We ran r²SCAN on TiZrHf₂N₄ in P4mm, #99 and found that its volume is 11 Å³/atom.

We ran r²SCAN on InTi₂ in I4/mmm, #139 and found that its volume is 19 Å³/atom.

In the lab, Zr (Im-3m) shows a volume of 23.72 Å³/atom (diffraction). When face-centered cubic zirconium is calculated with LDA, the volume is 22 Å³/atom.

We ran PBEsol on antifluorite dilithium telluride in Fm3̄m, #225 (pressure: 4.5 GPa) (remark: without LO-TO splitting) and found that its highest zone-center phonon frequency is 363 cm-1.

When rhombohedral aluminium carbide in R3̄m, #166 (biaxially strained by -1% in the (0001) plane) is calculated with MACE-MPA-0 (machine-learned potential), the energy relative to the unstrained cell is 3.024 meV/atom and the mean in-plane stress, positive in tension is -4.303 GPa.

In experiments on SiC (F-43m), the electron mass is 0.31 m_e (zincblende). We ran LDA on 3C-carborundum in F4̄3m, #216 (remark: doubtful: the result may have an error that comes from the set-up or the analysis) and found that its mean electron effective mass is 0.29 m_e.

We ran LDA on NaLi2As in Fm-3m and found that its mean electron effective mass is 0.29 m_e.

We ran LDA on GaLiGe in P6₃mc, #186 and found that its density of states within about 0.2 eV of the Fermi level is 0.080 states/eV per atom.

As measured, LiAg (Pm-3m) has a volume of 15.90 Å³/atom (diffraction). When CsCl-type LiAg in Pm-3m is calculated with PBEsol, the volume is 15 Å³/atom.

When BP (F-43m) is measured, the smallest direct gap is 4.25 eV (film, photo- and electroreflectance). We ran GW (G0W0@PBE) on zinc-blende boron monophosphide (+0.75% uniaxial strain parallel to [111]) and found that its calculated smallest direct gap is 4.203 eV.

We ran PBEsol on TaTiMo2 in Cmm2 and found that its formation energy is 0.0 eV/atom.

We ran HSE06 on AlB₃N₄ in P4̄3m, #215 (+3.38% [110]/[001] shear strain) and found that its calculated band gap is 4.8 eV.

We ran PBEsol on TiZr2NbN4 in P-6m2 and found that its phonon-limited resistivity at 300 K is 41 μΩ cm.

We ran PBEsol on Be₂TeSe in P4̄m2, #115 and found that its bulk modulus is 68 GPa.

When AlCu₂Ni in F4̄3m, #216 is calculated with PBEsol, the elastic constant C44 is 125.5 GPa and the Poisson's ratio (Hill average) is 0.388.

Measurements on Hf2Ge (CuAl2 type, I4/mcm) at ambient pressure find a = 6.58, c = 5.37 Å. We ran PBEsol on Hf₂Ge in I4/mcm, #140 (pressure: 6 GPa) and found that its lattice constant a is 6.460 Å, its lattice constant c is 5.194 Å, its density is 13.16 g/cm³, its mean distance to the nearest neighbour is 2.710 Å, its shortest distance from Hf to its first shell of neighbours is 2.766 Å and its longest distance from Hf to its first shell of neighbours is 3.453 Å.